DFT results

crystal & symmetry & case & theory & result & experiment \\
\hline
BaIn2P2 & P6_3/mmc & - & PBEsol & V/N 27.2 Å³ per atom & BaIn2P2 (P21/m): volume = 26.92 Å³/atom (90 K, diffraction) \\
rutile GeO2 & P4_2/mnm & pressurized to 6 GPa & PBEsol & minimum optical phonon frequency ω_min at the Γ point (imaginary modes negative) 140.7 1/cm; average ε_∞ 4.285; static refractive index n(0) averaged over directions 2.070 & GeO2 (P42/mnm) at ambient pressure: electronic permittivity = 4.4 (along c); GeO2 (crystalline, 6-coordinated Ge, P42/mnm) at ambient pressure: refractive index = 2.016 (at 589 nm, mean over crystal directions if anisotropic) \\
RbLaMoO5 & P4/nmm & pressurized to 3 GPa & PBEsol & a 5.735 Å; c-axis lattice parameter 7.852 Å; mass per unit volume 5.147 g cm⁻³; mean nearest-neighbour (NN) spacing 2.045 Å; Rb-site bond length averaged over the 4 nearest neighbours 2.879 Å & - \\
ordered W0.8Mo0.2N & P-6m2 & (0001)-plane biaxial strain: +1.6%, cell clamped out of plane & PBEsol & mean nearest-neighbour (NN) spacing 2.191 Å; shortest W–neighbor distance in the first coordination shell 2.163 Å; longest W bond length in the first coordination shell 2.206 Å & - \\